At the GGA-PBE level, cubic FeCoMn2 (space group F-43m, cubic) (-2% biaxial strain in the (111) plane) shows an average volume per atom of 11.1 Å^3/atom.

At the GGA-PBEsol level, dhcp Al shows an average volume per atom of 16.2 Å^3/atom. Experimentally, Al (Fm-3m) has a volume of 16.60 Å³/atom (diffraction).